Calculations on Ca₂ThS₄ in Cmmm with PBEsol+SOC yield a calculated band gap of 2.19 eV. Calculations on IrRhAl₂ in Cmme with BEEF-vdW yield a calculated band gap of 0.00 eV. Calculations on RbKSe₆ in C2/m with HSE06 yield a calculated band gap of 0.00 eV. With HSE06, we obtain for K₂SnSe₃ in P1̄ (-1.5% biaxial strain in the (001) plane, other dimensions held) a calculated band gap of 2.64 eV. Calculations on B₃N₂As in I4̄m2 (+0.75% uniaxial strain along [110]) with PBEsol yield a calculated band gap of 0.62 eV. With r2SCAN+SOC, we obtain for VFe₃ in Pm3̄m (remark: doubtful) a calculated band gap of 0.00 eV. With OFR2, we obtain for NbMo2Se2Te4 in P3m1 (at 3 GPa) a calculated band gap of 0.00 eV. In the lab, LaLuO3 (Pnma) shows an optical gap of 5.6 eV (at an unstated temperature, on a single crystal). With rMS-RPBEl, we obtain for orthorhombic LaLuO₃ a calculated band gap of 4.54 eV.